Calculated properties

| Crystal | Symmetry | Case | Functional | Computed smallest direct gap [eV] | measured |
|---|---|---|---|---|---|
| Ca1 Pb4 S5 (010) | #71 | 8.8 Å film | HSEsol | 1.714 | - |
| Pt1 Se4 Ti1 | #12 | 2D sheet, 1 layer | r2SCAN+rVV10+SOC | 0.860 | - |
| Cd1 S1 Te2 Zn2 | #44 | - | DFT-r2SCAN | 1.174 | - |
| Ca1 H4 Pt1 (100) | #71 | 3.9 Å film | HISS+SOC | 4.031 | - |
| scheelite-type LuVO4 | I41/a | (101) surface, 4.5 Å film | DFT-HSE06 | 5.336 | LuVO4 (I41/amd): optical gap 3.76 eV (at an unstated temperature, by optical absorption, on a single crystal) |
| Ge3C2 | Imm2 | (110) surface, 8.1 Å film | HISS+SOC | 0.790 | - |
| In3 S2 Se2 (010) | #12 | 7.7 Å film | DFT-r2SCAN | 2.210 | - |
| As1 Ba1 F1 (010) | #12 | 6.7 Å film | rev-vdW-DF2 | 0.473 | - |